Calculations on triclinic CoSbF6 (P-1) with r²SCAN+U+rVV10 yield an average volume per atom of 14.1 A^3/atom.
Calculations on monoclinic SnSe3 (P21/m) with r²SCAN+rVV10 yield an average volume per atom of 26.5 A^3/atom.
With r²SCAN+rVV10, we obtain for rhombohedral ScAs3Se6 (R-3m) an average volume per atom of 22.6 A^3/atom.
Measurements on VFe (Pm-3m) find a volume of 12.32 Å³/atom (diffraction). Calculations on tetragonal VFe (I4/mcm) with DFT-PBEsol yield an average volume per atom of 11.8 A^3/atom.
With r²SCAN+rVV10, we obtain for monoclinic GaAlTeSe2 (Cc) an average volume per atom of 26.7 A^3/atom.
With DFT (r2SCAN), we obtain for rhombohedral NbO2F (R-3m) an average volume per atom of 17.8 A^3/atom.
With DFT (r2SCAN), we obtain for tetragonal Nb3Co5B2 (P4/mbm) an average volume per atom of 11.6 A^3/atom.
Calculations on monoclinic ordered MoOBr0.5Cl2.5 (Pc) with r²SCAN+U+rVV10 yield an average volume per atom of 22.9 A^3/atom.
Calculations on monoclinic YScHfSe5 (C2) with r²SCAN+rVV10 yield an average volume per atom of 26.4 A^3/atom.
With r²SCAN+rVV10, we obtain for monoclinic Ga3Bi5 (P2/m) an average volume per atom of 29.0 A^3/atom.
Calculations on tetragonal LiCoMn2S4 (I-42m) with DFT (r2SCAN) yield an average volume per atom of 19.8 A^3/atom.
With r²SCAN+U, we obtain for monoclinic Cs2NiCoO4 (C2) an average volume per atom of 18.1 A^3/atom.
Calculations on Pb2TiO5 (Pc) with r²SCAN+rVV10 yield an average volume per atom of 13.1 A^3/atom.
Calculations on hexagonal KGd4H3Br8 (P-6m2) with DFT (r2SCAN) yield an average volume per atom of 28.6 A^3/atom.
With DFT (r2SCAN), we obtain for cubic NbMnSb (F-43m) an average volume per atom of 18.8 A^3/atom.
With DFT (r2SCAN), we obtain for LiCd2AuS4 (Cmmm) an average volume per atom of 19.9 A^3/atom.
With DFT (r2SCAN), we obtain for Y2ZnS4 (Pnma) an average volume per atom of 24.0 A^3/atom.
With r²SCAN+rVV10, we obtain for InSbSiSe5 (P3m1) an average volume per atom of 27.4 A^3/atom.
With DFT (r2SCAN), we obtain for tetragonal TaW2Ge (P4/mmm) an average volume per atom of 16.1 A^3/atom.
With r²SCAN+rVV10, we obtain for triclinic PdIn2SiSe6 (P1) an average volume per atom of 25.2 A^3/atom.
Calculations on As2PoSe2 (R-3m) with r²SCAN+D4 yield an average volume per atom of 26.4 A^3/atom.
Calculations on trigonal ScCr2As2 (P-3m1) with r²SCAN+rVV10 yield an average volume per atom of 18.4 A^3/atom.
Calculations on orthorhombic MgB6H5 (Imma) with DFT (r2SCAN) yield an average volume per atom of 20.7 A^3/atom.
Calculations on orthorhombic CaLa3Mg5 (Immm) with DFT (r2SCAN) yield an average volume per atom of 30.6 A^3/atom.
Calculations on hexagonal CuCo2O3 (P63mc) with r²SCAN+U yield an average volume per atom of 10.6 A^3/atom.
Calculations on hexagonal LiSc4AlO8 (P63mc) (spin polarization neglected) with r²SCAN+U yield an average volume per atom of 11.2 A^3/atom.
Calculations on Bi2RuO7 (P1) with r²SCAN+rVV10 yield an average volume per atom of 13.5 A^3/atom.
With r²SCAN+rVV10, we obtain for monoclinic MoSn3As6 (P21) an average volume per atom of 22.4 A^3/atom.
With DFT (r2SCAN), we obtain for trigonal ZnHfN (P3) an average volume per atom of 13.1 A^3/atom.
In experiments on Rb3AuO (Pm-3m), the volume is 33.29 Å³/atom (diffraction). With DFT (r2SCAN), we obtain for Rb3AuO (Pnma) an average volume per atom of 32.3 A^3/atom.
With DFT (r2SCAN), we obtain for ScCr2Co (R-3m) (no spin) an average volume per atom of 13.6 A^3/atom.
Calculations on monoclinic Cr2SnTe5 (P21/m) with r²SCAN+rVV10 yield an average volume per atom of 28.3 A^3/atom.